{"formula": "zincblende magnesium telluride", "xc": "hybrid DFT (HSE06)", "remark": "without LO-TO splitting", "top optical phonon [cm⁻¹]": 238, "lab value": "MgTe (phase not stated): zone-centre TO phonon 235 cm⁻¹ (300 K, Raman spectroscopy)"}
{"formula": "Ag2SbAlS4", "sg": "I-4", "xc": "PET-OMat-S (machine-learned potential)", "energy of formation [eV per atom]": -0.40}
{"formula": "ZnRhSc2", "sg": "P4/mmm", "xc": "HSEsol", "calculated band gap [eV]": 0.00}
{"formula": "BeZnSnSiAs4", "sg": "I-4", "xc": "r²SCAN-L", "hole mass (harmonic mean over directions) [m_e]": 0.170, "energy of mixing from Be2SnSiAs4 and Zn2SnSiAs4 in the I-4 structure [meV/atom]": 19.34}
{"formula": "La2Cr2O3Te2", "sg": "I4/mmm", "xc": "DFT (PBEsol)", "remark": "not the ground state", "bulk modulus [GPa]": 58}
{"formula": "GeSb2Te4", "sg": "R3m", "xc": "DFT-LDA", "remark": "without LO-TO splitting", "top optical phonon [cm⁻¹]": 185, "lab value": "GeSb2Te4 (alloy, R-3m): highest zone-centre phonon 172.5 cm⁻¹ (film, Raman scattering at 633 nm)"}
{"formula": "Mg2Te3O", "sg": "P21", "xc": "r²SCAN-L", "volume [Å³ per atom]": 27.7}
{"formula": "Cs2AsCl5", "sg": "I4mm", "xc": "DFT (r2SCAN)", "remark": "doubtful", "mean electron mass [electron masses]": 1.70}
{"formula": "aluminum vanadate", "sg": "F-43m", "xc": "hybrid DFT (HSE06)", "mean electron mass [electron masses]": 3.02}
{"formula": "Ni2Ge2STe3", "sg": "R3m", "xc": "hybrid DFT (HSE06)", "volume [Å³ per atom]": 23.0}
{"formula": "SnZn2GeO6", "sg": "R3", "xc": "hybrid DFT (HSE06)", "remark": "without LO-TO splitting", "top optical phonon [cm⁻¹]": 678}
{"formula": "AlGa2N2Sb", "sg": "Cm", "xc": "hybrid DFT (HSE06)", "calculated band gap [eV]": 0.00}